First-principles data

Nb₂W₂Mo₃ (100) surface (space group No. 12), d_slab = 9.9 Å by HSE03+SOC => theoretical band gap 0.0 eV
KInGe₂O₆ (space group No. 15) by HSE06 => theoretical band gap 4.4 eV
CrIr (space group No. 123) by TASK => theoretical band gap 0.0 eV
Mg₅Rh₆Cu (001) surface (space group No. 71), d_slab = 13.0 Å by HSE06 => theoretical band gap 0.0 eV
Mg2Zn2Se3Te (space group Cm), (010) surface, 10.4 Å film by LDA => theoretical band gap 1.9 eV
V₅RhPt₄ (101) surface (space group No. 123), d_slab = 10.6 Å by SOGGA => theoretical band gap 0.0 eV
double perovskite Sr₂LuBiO₆ by HSE06 => theoretical band gap 3.8 eV
Sc₄Te₅Se (space group No. 5) by PBEsol => theoretical band gap 0.2 eV
Zr₃Ta₂AlC₂ (112̄0) surface (space group No. 156), d_slab = 7.9 Å by LDA => theoretical band gap 0.0 eV
Sc₂Ti₂Sn₂N (001) surface (space group No. 139), d_slab = 14.7 Å by PBEsol => theoretical band gap 0.0 eV
Hf₂ZnIn (110) surface (space group No. 123), d_slab = 10.7 Å by PBEsol => theoretical band gap 0.0 eV
BaSrPd2P2 (space group P-3m1), (11-20) surface, 8.3 Å film by PBEsol => theoretical band gap 0.0 eV
AgCrSnSe₄ (space group No. 74) by PBEsol => theoretical band gap 0.0 eV
In₄AlN₂As₃ (112̄0) surface (space group No. 160), d_slab = 7.8 Å by HSE06 => theoretical band gap 1.0 eV
K₂MnI₂Cl₄ (space group No. 139) by r2SCAN => theoretical band gap 0.3 eV
Li₂MgCdAs₂ (space group No. 115) by r2SCAN => theoretical band gap 1.3 eV
ZrNiCuSi₂ (space group No. 119) by r2SCAN+rVV10 => theoretical band gap 0.0 eV
ZrSSe (space group No. 10), sheet, number of layers: 3 by HISS => theoretical band gap 1.5 eV [measured: ZrSSe (P-3m1): band gap 1.46 eV (single crystal, n-type, approximate)]
SrCaGe (space group No. 129) by LDA => theoretical band gap 0.3 eV
Zn₄SiGe₃O₁₂ (space group No. 146) by HSE06 => theoretical band gap 4.1 eV
NiBiO₄ (110) surface (space group No. 109), d_slab = 9.5 Å by HSE06 => theoretical band gap 1.3 eV
Mg₂Zn₂S₃Te (010) surface (space group No. 8), d_slab = 8.0 Å by HSE12 => theoretical band gap 3.8 eV
Cu₂InAlS₄ (space group No. 42) by PBEsol => theoretical band gap 0.6 eV
Nb₅Se₄ (space group No. 87) by LDA => theoretical band gap 0.0 eV [measured: band gap 0 eV (a metal, no gap)]